Calculated properties

tetragonal MoBaO₄ / PBEsol, Reuss's bound at 300 K, on the crystal relaxed again in that / bulk modulus 59 GPa [experiment: bulk modulus = 56 GPa (scheelite, high-pressure synchrotron powder X-ray diffraction)]
USi2 [I41/amd] / vdW-DF2 / lattice parameter a 4.055 Å / lattice parameter c 14.547 Å [experiment: a = 3.98 Å (X-ray diffraction)]
CeB₄ [No. 127] / B3LYP / μ_spin(Ce) 0.91 μ_B
AlB2-type CrB₂ / r2SCAN+rVV10 / P-wave velocity 9.78 km/s / transverse elastic wave velocity 6.20 km/s / Debye temperature 1014 K [experiment: Debye temperature = 726 K]
Ni₂LuB₂C [No. 139] / r2SCANh / Debye temperature 467 K [experiment: Debye temperature = 360 K (calorimetric, specific heat)]
RhSi [P21/c] / r2SCAN+rVV10 / cohesive energy 6.15 eV atom⁻¹
delafossite PdCoO₂ [No. 166] / BEEF-vdW / effective isotropic shear modulus μ 81.6 GPa / polycrystalline Young's modulus E 213 GPa / Poisson coefficient ν in the isotropic approximation 0.307 / c11 287 GPa / c12 104 GPa / c13 112 GPa
gamma-Si3N4 [Fd-3m], on the r2SCAN structure / evGW0 / calculated band gap 5.6 eV [experiment: band gap = 5.05 eV (γ, spinel, direct)]
Nb₂CAs MAX phase / r2SCAN+D3 (remark: the same as without the splitting, since it is a metal in r²SCAN+D3) / highest Γ-point phonon frequency including LO-TO splitting 611 cm⁻¹
Ca12Al14O33 [I-4] / rev-vdW-DF2 / V/N 15 A^3/atom
pyrite-type NiSe2 [Pa-3] / OFR2 / μ_spin(Ni) 0.00 μ_B
Tl₂Cd₂S₃O₁₂ [No. 198] / r2SCAN+rVV10 / calculated minimum direct band gap 5.11 eV
double perovskite TaYSr₂O₆ / DFT (r2SCAN) / high-frequency dielectric constant 4.04
PdI₂O₆ [No. 61] / revPBE+D3 / calculated minimum direct band gap 1.15 eV
beryllonite (BeNaPO₄) / r2SCANh / formation enthalpy -2.7 eV atom⁻¹
RbBO₂ [No. 167] / DFT (r2SCAN) / V/N 16 A^3/atom [experiment: volume = 16.12 Å³/atom (293 K, diffraction)]